First-principles data

With r2SCAN, we obtain for Si3Ge5 [Pm] (+2% biaxial strain in the (010) plane, other dimensions held) a computed band gap of 0.33 eV.
With r2SCAN, we obtain for lanthanum nitride [P63mc] (lattice fixed to that of AcN) an elastic constant C33 of 63.58 GPa, an elastic constant C44 of 38.69 GPa, a Poisson's ratio (Hill average) of 0.303, a longitudinal speed of sound in a polycrystal of 4.121 km/s, a transverse speed of sound in a polycrystal of 2.189 km/s and an elastic Debye temperature of 249.2 K. Experiment gives unstrained LaN (B1, Fm-3m) a Debye temperature of 300 K (calorimetric, computed per mole of metal atoms only, low-temperature specific heat).
Calculations on GeSnO3 [Pm-3m] with PBEsol yield a volume of 12.8 Å³/atom.
Calculations on V2STe2 [P3m1] ((0001) plane strained biaxially by -3.6%) with PBE yield a volume of 21.0 Å³/atom.
With PBE, we obtain for Ru4Ge3Sn [R3] (+1.6% biaxial strain in the (0001) plane) a volume of 15.7 Å³/atom.
With r2SCAN, we obtain for the lanthanum rhenium cobalt oxide La5Re3CoO16 [P-1] a net magnetic moment of 0.20 μB/atom. Experimentally, La5Re3CoO16 (P-1) has a saturation moment per atom of 0.052 μB (powder, in a saturating field, 2 K, SQUID magnetization at 5 T).
Calculations on cubic cadmium sulfide [F-43m] (+3% strain applied along the [001] axis) with r2SCAN yield an energy relative to the unstrained cell of 1.880 meV/atom and a uniaxial stress, positive in tension of 0.875 GPa.
Calculations on Bi2RuFeO6 [Pmm2] (+0.5% biaxial strain in the (100) plane) with rev-vdW-DF2 (remark: doubtful) yield a longest distance from O to its first shell of neighbours of 2.266 Å and a strain normal to the (100) plane of -0.442 %.
With PBE, we obtain for ordered Ge0.5Si5.5C [R3m] ((0001) plane strained biaxially by +2.4%) a density of states within about 0.4 eV of the Fermi level of 0.071 states/eV per atom.
Calculations on ordered CuGa0.5Al0.5S2 [I-4] ((001) plane strained biaxially by +1.5%) with PBE yield a mean electron effective mass of 0.17 m_e.
Calculations on MgSnCSe [R3m] with HSE06 yield a computed smallest direct gap of 0.187 eV.
With rigid-ion Morse (force field), we obtain for the magnesium zinc oxide MgZn2O3 [P63mc] (pressure: 6 GPa) a volume of 11.3 Å³/atom.
Calculations on InAl2PAs2 [Imm2] ((010) plane strained biaxially by +2.4%) with GW (G0W0 from PBE) yield a computed band gap of 1.66 eV.
With GW (G0W0 from PBE), we obtain for ordered Mg0.75Zn0.25O [R-3m] a computed smallest direct gap of 5.169 eV.
With HSE06, we obtain for SiC [Imm2] a computed smallest direct gap of 2.697 eV. Experiment gives SiC (3C, F-43m) a smallest direct gap of 6.0 eV (298 K).
With PBE, we obtain for InAlO3 [Pm-3m] (on the lattice of YAlO3) a Poisson's ratio (Hill average) of 0.302, a longitudinal speed of sound in a polycrystal of 6.845 km/s, a transverse speed of sound in a polycrystal of 3.642 km/s and an elastic Debye temperature of 558.0 K.
Calculations on spinel CdCr2S4 [Fd-3m] (spins alternating (001) planes) with LAK yield a largest spin moment on one atom of 2.918 μB. Experimentally, CdCr2S4 (normal cubic spinel, Fd-3m) has an ordered moment of 3 μB (single crystal, for Cr, 2 K, SQUID magnetometry).
With PET-OMat-S (machine-learned potential), we obtain for the Fe-Pt-Ni compound Fe2PtNi [P2/m] ((001) plane strained biaxially by -0.75%) an energy relative to the unstrained cell of 1.665 meV/atom and a mean in-plane stress, positive in tension of -2.827 GPa.
With PET-MAD-S 1.6 (machine-learned potential), we obtain for Rb [Im-3m] a volume of 93.7 Å³/atom. Experimentally, it has a volume of 88.14 Å³/atom (77 K, diffraction).
Calculations on TiSe2 [P42/nmc] (at 2 GPa) with GFN1-xTB (tight binding) (remark: doubtful) yield a volume of 19.1 Å³/atom. In the lab, TiSe2 (P-3m1) at ambient pressure shows a volume of 21.60 Å³/atom (diffraction).
Calculations on boron nitride [P-6m2] ((0001) plane strained biaxially by -1.6%) with rev-vdW-DF2 yield a lattice constant a of 2.470 Å, a density of 2.410 g/cm³, a mean distance to the nearest neighbour of 1.426 Å, a shortest distance from B to its first shell of neighbours of 1.426 Å, a longest distance from B to its first shell of neighbours of 1.426 Å and a strain normal to the (0001) plane of -0.088 %. Measurements on unstrained BN (cubic, F-43m) find a density of 3.48 g/cm³ (theoretical full density). Measurements on unstrained BN (α-BN, graphite type, P-6m2) find a = 2.504, c = 6.674 Å.
With HSE06@PBE, we obtain for potassium aluminate [Fd-3m] (lattice fixed to that of RbAlO2) a computed smallest direct gap of 4.548 eV.
Calculations on the barium magnesium titanium oxide BaMgTi2O6 [Pmm2] with PBE yield a shear modulus (Hill average) of 31.95 GPa, a Young's modulus (Hill average) of 69.59 GPa, a Poisson's ratio (Hill average) of 0.089, a longitudinal speed of sound in a polycrystal of 4.131 km/s and a transverse speed of sound in a polycrystal of 2.775 km/s.
With PBEsol, we obtain for ordered InGa0.5Al0.5O3 [Cm] ((001) plane strained biaxially by -2%) a mean electron effective mass of 0.22 m_e.